At the MACE-MPA-0 (machine-learned potential) level, Al3InSb2As2 [Amm2] shows an elastic Debye temperature of 262.4 K.

According to bond-order (force field), ordered Cd0.5Zn0.5Te [I-42d] has an elastic Debye temperature of 197.9 K.

According to PBE, ordered Hf0.5Ti0.5N [P4/mmm] (lattice fixed to that of HfZrN2) has an elastic Debye temperature of 548.9 K.

At the PET-OMAD-S (machine-learned potential) level, BAl2PAs2 [Imm2] shows an elastic Debye temperature of 464.2 K.

According to PBE, SnSiO4 [C2221] has an elastic Debye temperature of 284.7 K.

At the PBE level, AlGaIn2Sb4 [Pmm2] (remark: doubtful) shows an elastic Debye temperature of 203.2 K.

At the PBE level, Hf2SrSnO6 [Pmm2] shows an elastic Debye temperature of 376.0 K.

At the PBEsol level, Ga3AlSc2N6 [P2/m] shows an elastic Debye temperature of 742.5 K.

According to PBEsol, Ta2LiNaO6 [R32] has an elastic Debye temperature of 505.7 K.

According to r²SCAN, Al3LuO6 [R3] has an elastic Debye temperature of 673.3 K.

At the PBEsol level, fluorite-type lanthanum dihydride shows an elastic Debye temperature of 337.3 K. In the lab, LaH2 (Fm-3m) shows a Debye temperature of 348 K (calorimetric, low-temperature heat capacity).

At the PET-OMat-S (machine-learned potential) level, Al4N3P [Amm2] shows an elastic Debye temperature of 727.7 K.

At the PBE level, CrMoN2 [P-3m1] (remark: doubtful) shows an elastic Debye temperature of 845.6 K.

According to r²SCAN, ScGa3O6 [R3] has an elastic Debye temperature of 616.9 K.

At the PET-MAD-S 1.6 (machine-learned potential) level, Ga2In4P3As3 [Cm] shows an elastic Debye temperature of 290.8 K.

At the PBEsol level, ordered ZnSe0.5Te0.5 [P3m1] shows an elastic Debye temperature of 241.7 K.

At the PBE level, TiSnO3 [Imma] shows an elastic Debye temperature of 511.9 K.

At the LDA level, SnZnSeTe [P4/mmm] shows an elastic Debye temperature of 236.4 K.

According to PBEsol, Al2CuNi [P4/mmm] has an elastic Debye temperature of 492.0 K.

According to MACE-MPA-0 (machine-learned potential), Ga3P2Sb [Imm2] has an elastic Debye temperature of 329.5 K.

At the PBEsol level, Cd3MgS3Se [R3m] shows an elastic Debye temperature of 223.0 K.

At the PBEsol level, aluminium nitride shows an elastic Debye temperature of 917.3 K. Experiment gives AlN (P63mc) a Debye temperature of 1150 K (298 K).

According to SevenNet-l3i5 (machine-learned potential), ordered Sn0.125Si0.875 [Pmm2] has an elastic Debye temperature of 428.8 K.

At the PBE level, TaTi2LaO8 [I-4m2] shows an elastic Debye temperature of 431.9 K.

According to GFN1-xTB (tight binding), SnSi3CGe3 [Cm] has an elastic Debye temperature of 369.6 K.

According to LDA, ScSi2TaO8 [I-4m2] has an elastic Debye temperature of 697.4 K.

At the PBE level, bcc elemental iron shows an elastic Debye temperature of 476.4 K. In the lab, it shows a Debye temperature of 470 K (compiled low-temperature limit).

According to PBE, NbAlC2 [R-3m] has an elastic Debye temperature of 719.2 K.

At the MACE-MPA-0 (machine-learned potential) level, ReO3-type tungstia shows an elastic Debye temperature of 559.1 K. Experiment gives WO3 (phase not stated) a Debye temperature of 380 K (1 to 55 K, calorimetric, heat capacity).

According to PET-MAD-S 1.6 (machine-learned potential), ordered InP0.8As0.2 [R3m] has an elastic Debye temperature of 269.1 K.

According to GFN1-xTB (tight binding), SiC3 [P-4m2] has an elastic Debye temperature of 1349 K.

At the PBEsol level, Al2InAsSb2 [Cm] (lattice fixed to that of GaAl2AsSb2) shows an elastic Debye temperature of 263.4 K.